Task: estimate the HSE06+D3(BJ) result for TaVO5 in Pm (on the lattice of TaNbO5).
Answer: computed smallest valence-to-conduction band gap at the same k-point 1.836 eV

Q: What does PBE0@PBE give for ordered Ga₀.₅Al₀.₅N in P3m1, no. 156?
A: The computed smallest valence-to-conduction band gap at the same k-point is 4.732 eV.

In the lab, GaN (F-43m) shows a band gap of 3.3 eV (zincblende, 0 K, direct).
Task: estimate the PBE+D3(BJ) result for beta-gallium nitride.
Answer: computed smallest valence-to-conduction band gap at the same k-point 1.576 eV

Q: What does HSE06@PBE give for laurionite (HPbOCl) ([001]–[010] shear strain: +2.25%)?
A: The computed smallest valence-to-conduction band gap at the same k-point is 4.477 eV.

Task: estimate the r2SCAN+rVV10 result for Lu₃InGaN₅ in R3m, no. 160.
Answer: computed smallest valence-to-conduction band gap at the same k-point 2.014 eV

Task: estimate the HSEsol result for a two-dimensional structure of ordered SnS₁.₂₅Se₀.₇₅.
Answer: computed smallest valence-to-conduction band gap at the same k-point 1.753 eV

Q: What does HSE06@PBE give for a two-dimensional structure of ordered Sn₀.₅Ge₀.₅S (-0.75% in-plane uniaxial strain perpendicular to the shortest lattice vector)?
A: The computed smallest valence-to-conduction band gap at the same k-point is 1.992 eV.

Measurements on Al2O3 (R-3c) at ambient pressure find a band gap of 8.8 eV.
Q: What does HSE06@PBE give for alpha-Al2O3 in R-3c (at 10 GPa)?
A: The computed smallest valence-to-conduction band gap at the same k-point is 8.474 eV.

Task: estimate the LDA result for YGaN₂ in Pmc2₁, no. 26 (with the lattice vectors of InGaN₂).
Answer: computed smallest valence-to-conduction band gap at the same k-point 2.236 eV

Task: estimate the r2SCAN0 result for Cu₄In₃GaO₈ in P2/m, no. 10 (at 3 GPa).
Answer: computed smallest valence-to-conduction band gap at the same k-point 2.989 eV

Q: What does HSE06@PBE give for a two-dimensional structure of GeBrI?
A: The computed smallest valence-to-conduction band gap at the same k-point is 3.509 eV.

Task: estimate the PBE0@PBE result for MoSeTe in P6₃mc, no. 186.
Answer: computed smallest valence-to-conduction band gap at the same k-point 2.403 eV

Task: estimate the r2SCAN result for scheelite-type silver pertechnetate (uniaxially strained by +2% along [001]).
Answer: computed smallest valence-to-conduction band gap at the same k-point 1.905 eV

Task: estimate the PBEsol result for Cd₅Zn₃SSe₇ in R3m, no. 160 (under biaxial strain of -1.2% in the (0001) plane).
Answer: computed smallest valence-to-conduction band gap at the same k-point 0.472 eV

Task: estimate the HSEsol result for HgZn₅Se₃Te₃ in P3m1, no. 156.
Answer: computed smallest valence-to-conduction band gap at the same k-point 0.379 eV

In the lab, Sr2CaMoO6 (P21/c) at ambient pressure shows a band gap of 2.7 eV (powder, diffuse reflectance).
Q: What does PBE0@PBE give for Sr2CaMoO6 in Fm-3m (at 1.5 GPa)?
A: The computed smallest valence-to-conduction band gap at the same k-point is 4.631 eV.

Q: What does LDA give for rhombohedral aluminum carbide (under biaxial strain of +3% in the (0001) plane)?
A: The computed smallest valence-to-conduction band gap at the same k-point is 1.896 eV.

Q: What does B3LYP give for HfSn3S7Se in Pm (+2% uniaxial strain along [100]) (remark: doubtful: the step to a band edge, which was taken from another method's bands, may not hold here)?
A: The computed smallest valence-to-conduction band gap at the same k-point is 1.560 eV.

Task: estimate the HSE06 result for Pb₃Se₂Te in P3̄m1, no. 164.
Answer: computed smallest valence-to-conduction band gap at the same k-point 0.985 eV

Measurements on ZnO (F-43m) find a band gap of 3.27 eV (zinc blende).
Task: estimate the GW (G₀W₀@PBE) result for zinc-blende ZnO.
Answer: computed smallest valence-to-conduction band gap at the same k-point 1.651 eV

Q: What does r2SCAN+D4 give for α-LiH₂N in I4̄, no. 82 (under biaxial strain of -4.5% in the (110) plane)?
A: The computed smallest valence-to-conduction band gap at the same k-point is 4.336 eV.

Task: estimate the rev-vdW-DF2 result for K₂As₂SnS₆ in P3̄, no. 147.
Answer: computed smallest valence-to-conduction band gap at the same k-point 1.437 eV

Task: estimate the HSE06@PBE result for Ag₂PdP₂O₇ in C2/c, no. 15.
Answer: computed smallest valence-to-conduction band gap at the same k-point 3.172 eV

As measured, Sb4S3Se3 (alloy, Pnma) has a band gap of 1.33 eV (nanostructure, optical absorption).
Q: What does HSE06 give for Sb4S3Se3 in P21/m (+1% biaxial strain in the (001) plane, other dimensions held)?
A: The computed smallest valence-to-conduction band gap at the same k-point is 1.528 eV.